Simulation summary

Within r2SCAN+rVV10, Au₂HgSiTe₄ (No. 23) is found to have a volume of 29.6 Å³ per atom.
Within r2SCAN, Li3Ni2FeO6 (C2/m) is found to have a volume of 8.6 Å³ per atom.
Within r2SCAN+rVV10, BaSrAl8Te14 (P1) is found to have a volume of 33.5 Å³ per atom.
Within r2SCAN+rVV10, K₃As₂F₉ (No. 155) is found to have a volume of 18.6 Å³ per atom.
Within r2SCAN+rVV10, Mg2ZrBr6 (P-3m1) is found to have a volume of 25.9 Å³ per atom.
Within r2SCAN, YTlO₃ (No. 148) is found to have a volume of 14.5 Å³ per atom.
Within HSE06, HfCaN₂ (No. 194) is found to have a volume of 13.0 Å³ per atom.
Within r2SCAN+rVV10, Ba₂TeSe₃ (No. 5) is found to have a volume of 32.9 Å³ per atom.
Within r2SCAN+D4, NH₄I₃ (No. 160) is found to have a volume of 21.4 Å³ per atom.
Within r2SCAN, alpha-potassium aluminium hydride is found to have a volume of 15.2 Å³ per atom. In experiments on it, the volume is 16.02 Å³/atom (diffraction).
hypochlorous acid (No. 148) was studied in r2SCAN+D4, where its volume equals 21.0 Å³ per atom.
Pb₂BaO₄ (No. 12) was studied in r2SCAN, where its volume equals 17.7 Å³ per atom.
Within r2SCAN, Zn₄Ni₆Mn₃Sb₇ (No. 146) is found to have a volume of 17.7 Å³ per atom.
SnPtDy (No. 189) was studied in r2SCAN, where its volume equals 21.5 Å³ per atom.
Within r2SCAN, Sn₃TlSrRb₃ (No. 36) is found to have a volume of 43.6 Å³ per atom.
NbLu₂LiO₆ (No. 31) was studied in HSE06, where its volume equals 12.8 Å³ per atom.
Within PBE, BiRu₂Np₃ (No. 123) is found to have a volume of 22.1 Å³ per atom.
Within r2SCAN+rVV10, Sc₂RbSbS₅ (No. 12) is found to have a volume of 25.1 Å³ per atom.
Within r2SCAN+rVV10, Hg₂Ag₂RaS₄ (No. 140) is found to have a volume of 28.8 Å³ per atom.
Within PBE, AlCrO₄H₂ (No. 7) is found to have a volume of 8.4 Å³ per atom.
Within r2SCAN+U, rhodium oxyhydroxide (No. 31) is found to have a volume of 8.2 Å³ per atom.
Within r2SCAN, AlU₅C₃ (No. 166) is found to have a volume of 15.2 Å³ per atom.
Within r2SCAN, Ce3NpO8 (R-3m) is found to have a volume of 13.4 Å³ per atom.
Within r2SCAN+rVV10, K3PaSe4 (Cmcm) is found to have a volume of 31.6 Å³ per atom.